DFT results

- NaSb3F10 (P63): r²SCAN V/N 16.0 Å^3/atom [experiment: volume = 16.14 Å³/atom (diffraction)]
- NaMg₂RhH₈ (sodium magnesium rhodium hydride) (P-3m1, No. 164): r2SCAN + spin-orbit coupling spin splitting ΔE_VB 0.00 meV, valence-band linear Rashba/Dresselhaus spin-splitting coefficient 0.00 eV Å, conduction band spin-splitting energy 0.00 meV, linear spin-splitting coefficient of the conduction band 0.00 eV Å
- Co3Ni3Si2 (R3m): r²SCAN saturation magnetic polarisation J_s 0.75 T, spin polarization at E_F -59 %
- VNiPt (Imm2): r²SCAN (remark: metallic, and in good metals electrons carry most of the heat) Pugh ratio (K/G) 2.44, compressional wave velocity 5.47 km/s, shear-wave speed c_s 2.82 km/s, average speed of sound 3.16 km/s, T_D 401 K, glass limit of κ_lat 1.1 W m-1 K-1